Calculated properties

Crystal, Symmetry, System, Theory, Remark, Calculated band gap Eg [eV], measured
CaLa2O2, I4/mmm, "(100) surface plane, 8.2 Å thick film", DFT-LDA, -, 0.00, -
elemental barium, -, "(0001) film, ~14 Å thick", vdW-DF-cx, -, 0.00, -
RbMgAgTe2, -, "(100) film, roughly 9 Å in thickness, outermost Te sites occupied by S", N12-SX, -, 1.99, -
Au3Sn4, C2/m, "(100) surface plane, 7.5 Å thick film", hybrid DFT (HSE06), -, 0.00, -
Nb2Rh3Zn, P4/mmm, "(110) surface plane, 4.1 Å thick film", DFT (r2SCAN), -, 0.00, -
dititanium carbide, Pnma, -, hybrid DFT (HSE06), -, 0.00, -
ScFeC2, P4/nmm, -, DFT (PBEsol), -, 0.00, -
PdAg2, Pnma, "(001) surface plane, 18.1 Å thick film", HISS, -, 0.00, -
Mg5ZnO6, P-4m2, "(110) surface plane, 11.9 Å thick film", DFT (r2SCAN), -, 2.35, -
lanthanum polonide, Fm-3m, -, AM05+SOC, -, 0.00, -
Cd2SnGeAs4, I-4, "(100) surface, 12.0 Å film", hybrid DFT (HSE06), -, 1.11, -
Hf3Ru2Pd, -, "(101) film, about 12 Å thick ({310} on the underlying cubic axes), with Os for the outermost Ru", hybrid DFT (HSE06), -, 0.00, -
YScAgZn, F-43m, "(110) surface plane, 7.3 Å thick film", DFT (r2SCAN), -, 0.00, -
NbW4Mo, Amm2, "(010) surface plane, 9.5 Å thick film", HSEsol, -, 0.00, -
Mg4SnSe5, Imm2, -, DFT (r2SCAN), -, 1.37, -
KCl2, C2/m, "(010) surface, 4.3 Å film", TPSS, -, 3.15, -
rubidium hexafluorobismuthate, R-3, -, hybrid DFT (HSE06), -, 5.32, -
CaAgAs, P-62m, -, DFT-LDA, -, 0.00, -
MgAc2O4, I4/mmm, "(100) surface plane, 5.9 Å thick film", hybrid DFT (HSE06), -, 2.41, -
melilite-type Be2Y2SiO7, -, -, r²SCAN+D3(BJ), -, 5.95, -
Zr2MnRh, P4/mmm, -, DFT (PBEsol), -, 0.00, -
tellurium(IV) oxide, Fdd2, "(010) surface plane, 10.6 Å thick film", hybrid DFT (HSE06), -, 4.56, bulk TeO2 (amorphous): optical gap 3.37 eV
ZrSe2I2, C2/m, "sheet, 1 layer", DFT-LDA, -, 1.31, -
Rh2AgZn3, Cmmm, -, hybrid DFT (HSE06), -, 0.00, -
Pd6ZnSi, I4/mmm, "(100) surface, 4.0 Å film", HSE03, -, 0.00, -
Au3Ag8, C2/m, "(100) surface plane, 8.7 Å thick film", hybrid DFT (HSE06), -, 0.00, -
ordered Mg0.5Zn0.5Se, Cm, -, DD-r²SCANH, -, 3.50, -
NbWS3Se, Pm, -, r²SCAN+rVV10, -, 0.00, -
PbBiO2Cl, Cmcm, "(110) surface plane, 5.1 Å thick film", hybrid DFT (HSE06), -, 3.92, "PbBiO2Cl (Cmcm): optical gap 2.45 eV (at an unstated temperature, by diffuse reflectance, on a powder)"
Ti5Ru3, P4/mmm, -, HISS, -, 0.00, -
FeRh2Ge, -, "(100) film, ≈8-Å-thick layer with the outermost Fe substituted by Ru, indices in the ordered crystal's lattice basis", hybrid DFT (HSE06), -, 0.00, -
VSCl, C2/m, "sheet, layer number N = 1", r²SCAN+D3(BJ), "doubtful: the cells may be in different spin or electronic states, so their differences needn't come from the stated change", 0.76, -